Calculated properties

With PBE+D3(BJ), we obtain for Td-tantalum iridium telluride a formation energy of -0.34 eV atom⁻¹.
Calculations on the ordered Ga0.5Al0.5(010) surface [Cm] (5.9 Å thick) with GGA-PBEsol yield a work function of 4.42 eV.
With vdW-DF-cx, we obtain for Cd substituting for Al (3-fold site) in NiAl3 [R-3m] (8.33% Cd) an average DOS within approximately ±0.4 eV of the Fermi level of 0.368 states/eV per atom.
Calculations on Mg substituting for Sn in Si2GeSn [P3m1] (25% Mg) with TPSS yield an average DOS within approximately ±0.4 eV of the Fermi level of 0.173 states/eV per atom.
Calculations on the Sb_Sn defect in full-Heusler Fe2SnTi (sublattice concentration 1/8) with GGA-PBEsol (remark: doubtful) yield a spin polarisation in the vicinity of the Fermi level of 2.65 %.
With GGA-PBEsol, we obtain for the B-tantalum pentoxide(001) surface [C2/c] (8.0 Å thick) an ionization potential (IP) of 8.35 eV.
With GGA-PBE, we obtain for ordered PbZr0.5Hf0.5O3 [P4mm] a length of lattice vector a of 4.155 Å, a cell length c of 8.533 Å, a volumetric mass density of 8.793 g/cm³, a mean distance to the closest neighbouring atom of 2.153 Å and an average bond length from Hf to its 6 closest atoms of 2.102 Å.
When Ca4OSb2 (I4/mmm) is measured, the volume is 25.53 Å³/atom (diffraction). Calculations on anti-Ruddlesden-Popper Ca4OSb2 with LDA yield an atomic volume of 24.0 Å³ per atom.
Calculations on the Pt_Co defect in fcc cobalt (sublattice concentration 1/27) with r²SCAN (remark: doubtful: it includes the strain energy of another functional's geometry) yield a substitutional energy of 0.01 eV.
With RPBE, we obtain for the V_Ga^{0} defect (site 3 of 3) in ordered In0.25Ga0.75N [Pm] (32-site supercell) a total spin moment m_s of the cell of 3 Bohr magnetons and a max. atomic spin moment m_s of 0.570 Bohr magnetons.
Calculations on GeHfO8Si2 [I-4m2] with HSE yield a theoretical bandgap of 3.31 eV.
Calculations on Ge2SbScTe5 [P3m1] with rVV10 yield a length of lattice vector a of 4.283 Å and a cell length c of 17.29 Å.